{"formula": "ordered Sn0.5Ge0.5", "sg": "R-3m, #166", "xc": "r2SCAN", "average DOS within approximately ±0.2 eV of the Fermi level [states/eV per atom]": 0.146}
{"formula": "CdCuAl2", "sg": "P-3m1", "xc": "PET-MAD-S 1.6 (machine-learned potential)", "mean atomic volume [Å^3/atom]": 18.6}
{"formula": "AuCdSb", "sg": "F-43m, #216", "xc": "PBEsol", "crystal density [g/cm3]": 10.20, "mean nearest-neighbour distance [angstrom]": 2.836, "cell length a [angstrom]": 6.549, "average Au-site bond length (8 nearest neighbors) [angstrom]": 2.836, "lab value": "a = 6.253 Å (cubic)"}
{"formula": "Sr2NbTiO6", "sg": "I4/m, #87", "xc": "PBE", "formation energy per atom [eV per atom]": -3.01}
{"formula": "GeBiGaTe4", "sg": "I-4m2, #119", "xc": "LDA", "average DOS within approximately ±0.2 eV of the Fermi level [states/eV per atom]": 0.613}
{"formula": "Al2B3N3P2", "sg": "Cm, #8", "case": "at p = 15 GPa", "xc": "LDA", "CBM effective mass [m0]": 0.45}
{"formula": "In2SeS", "sg": "Pmn21", "xc": "PBE", "mean atomic volume [Å^3/atom]": 27.3}
{"formula": "rock-salt TaC", "sg": "Fm-3m, #225", "xc": "PBE", "remark": "without LO-TO splitting", "highest phonon wavenumber at q = 0 (without LO–TO splitting) [cm⁻¹]": 548}
{"formula": "Mg2CdHgTe4", "sg": "Cm, #8", "xc": "PBEsol", "mean atomic volume [Å^3/atom]": 33.9}
{"formula": "alpha-cristobalite GeO2", "sg": "P41212", "xc": "PBEsol", "crystal density [g/cm3]": 3.930, "mean nearest-neighbour distance [angstrom]": 1.752, "cell length a [angstrom]": 4.966, "c lattice constant [angstrom]": 7.171, "minimum pair distance r_min around Ge sites [angstrom]": 1.752, "lab value": "a = 4.99, c = 7.06 Å (α-cristobalite type); GeO2 (phase not stated): density = 4.228 g/cm³ (298 K)"}
{"formula": "rock-salt CrN", "xc": "PBEsol", "remark": "not the ground state", "Debye temperature ΘD from the average sound velocity [K]": 611.7}
{"formula": "AsGa2AlP4", "sg": "P-4m2, #115", "xc": "PBEsol", "formation energy per atom [eV per atom]": -0.15}
{"formula": "ordered Mg0.75Zn0.25O", "sg": "Pm-3m, #221", "case": "under +1.5% shear between [001] and [110]", "xc": "PBEsol", "lowest optical phonon frequency at Γ (imaginary shown as negative) [cm⁻¹]": 181.4, "one-third of the trace of the high-frequency dielectric tensor": 3.714, "static refractive index n(0) averaged over directions": 1.927}
{"formula": "WSSe", "sg": "P-6m2, #187", "case": "-2.4% (0001) biaxial strain, out-of-plane dimension fixed", "xc": "HSE06@PBE", "calculated direct band gap [eV]": 2.279, "lab value": "WSSe (alloy, P63/mmc): optical gap = 1.77 eV (1 layer, micro-photoluminescence peak)"}
{"formula": "ordered AgCl0.8Br0.2", "sg": "C2/m, #12", "xc": "MACE-MPA-0 (machine-learned potential)", "lowest optical phonon frequency at Γ (imaginary shown as negative) [cm⁻¹]": 27.36}
{"formula": "NiAs-type AlAs", "sg": "P63/mmc, #194", "xc": "r2SCAN", "mean atomic volume [Å^3/atom]": 18.1, "lab value": "AlAs (F-43m): volume = 22.67 Å³/atom (diffraction)"}
{"formula": "AuCuSn2", "sg": "P-3m1, #164", "case": "biaxially strained by +1% in the (0001) plane", "xc": "PBEsol", "average DOS within approximately ±0.4 eV of the Fermi level [states/eV per atom]": 0.334, "ΔE vs. the undeformed cell [meV per atom]": 1.874, "⟨σ∥⟩ (tension positive) [GPa]": 1.644}
{"formula": "GeSe", "sg": "P63/mmc", "xc": "PET-OMAD-S (machine-learned potential)", "remark": "doubtful: it includes the strain energy of another functional's geometry", "energy difference ΔE vs. the rock salt (B1) structure [meV per atom]": 64.66}
{"formula": "elpasolite K2LiScF6", "case": "at p = 6 GPa", "xc": "MACE-MPA-0 (machine-learned potential)", "mean atomic volume [Å^3/atom]": 12.7}
{"formula": "PbTiCSn", "sg": "P3m1", "case": "at 4 GPa", "xc": "rev-vdW-DF2", "average DOS within approximately ±0.4 eV of the Fermi level [states/eV per atom]": 0.581}
{"formula": "Bi2TeI", "sg": "R-3m", "case": "+1.5% biaxial strain in the (0001) plane, other dimensions held", "xc": "PBE+D3(BJ)", "mean nearest-neighbour distance [angstrom]": 3.124, "shortest I nearest-neighbour distance [angstrom]": 3.296, "distance from iodine to the furthest atom in its first coordination sphere [angstrom]": 3.296}
{"formula": "Ca2ZnMoO6", "sg": "I4/m, #87", "xc": "r2SCAN", "mean atomic volume [Å^3/atom]": 11.7}
{"formula": "GeSi2", "sg": "I-4m2, #119", "xc": "r2SCAN", "Debye temperature ΘD from the average sound velocity [K]": 526.7}
{"formula": "Pb2ZrTiO6", "sg": "P4mm, #99", "case": "biaxially strained by -0.8% in the (001) plane", "xc": "PBEsol", "cell length a [angstrom]": 3.958, "c lattice constant [angstrom]": 8.558, "crystal density [g/cm3]": 8.044, "mean nearest-neighbour distance [angstrom]": 2.055, "shortest Pb nearest-neighbour distance [angstrom]": 2.486, "distance from lead to the furthest atom in its first coordination sphere [angstrom]": 2.526}